Computed values

Q: What does PET-OMat-S (machine-learned potential) give for TiMoN2 (P-6m2, No. 187) (uniaxial strain ∥ [1-100]: -1.2%)?
A: The cell volume per atom is 9.7 Å3/atom.

Task: estimate the PBEsol result for NbZrO4 (P4/mmm, No. 123) (uniaxial strain ∥ [110]: +1.2%).
Answer: cell volume per atom 10.5 Å3/atom

Task: estimate the rSCAN result for FeCoGeSi (P21).
Answer: cell volume per atom 11.5 Å3/atom

Task: estimate the MACE-MPA-0 (machine-learned potential) result for GaAlP2 (Pmc21, No. 26).
Answer: cell volume per atom 20.9 Å3/atom

Task: estimate the PBE result for Sc5Al2P7 (C2/m, No. 12).
Answer: cell volume per atom 18.2 Å3/atom

Q: What does PET-OMat-S (machine-learned potential) give for Nb2CN (Pmmn, No. 59) (uniaxial strain ∥ [001]: +1%)?
A: The cell volume per atom is 11.4 Å3/atom.

Q: What does PET-OMat-S (machine-learned potential) give for TiNb6N7 (R-3m, No. 166)?
A: The cell volume per atom is 10.8 Å3/atom.

Task: estimate the WC result for tetragonal PbTiO3 (P4mm).
Answer: cell volume per atom 12.6 Å3/atom
Measurements on it find a volume of 12.63 Å³/atom (diffraction).